{"compound": "tetragonal InSc₂Zn", "space_group": "P4/mmm", "system": "shear strain of +2.25% between the [100] and [001] directions", "method": "DFT-r2SCAN", "DOS near E_F (about ±0.2 eV) [states/eV per atom]": 0.673, "average v_F [10⁵ m/s]": 3.157, "strain-induced change in total energy [meV atom⁻¹]": 2.377, "shear stress σ_s [GPa]": 1.668}
{"compound": "FeGe2", "space_group": "I4/mcm", "lab value": "ordered moment = 1.2 μB (for Fe)", "method": "PBEsol+SOC", "DOS near E_F (about ±0.2 eV) [states/eV per atom]": 0.500, "maximum local spin moment [μ_B]": 1.333, "largest single-atom μ_orb (magnitude) [μ_B]": 0.022}
{"compound": "LaCoGa3", "space_group": "I4mm", "system": "on the lattice of LaCoSi3", "method": "DFT-PBEsol", "DOS near E_F (about ±0.2 eV) [states/eV per atom]": 0.748, "Drude plasma energy ħω_p averaged over directions [eV]": 4.307, "ħω_p,ab [eV]": 4.700, "Drude ħω_p (c-axis component) [eV]": 3.387, "(ρλ)_avg over directions [10⁻¹⁶ Ω m²]": 10.63, "basal-plane ρλ [10⁻¹⁶ Ω m²]": 8.735}
{"compound": "V4FeMo3", "space_group": "Fmmm", "method": "rev-vdW-DF2", "DOS near E_F (about ±0.2 eV) [states/eV per atom]": 0.789}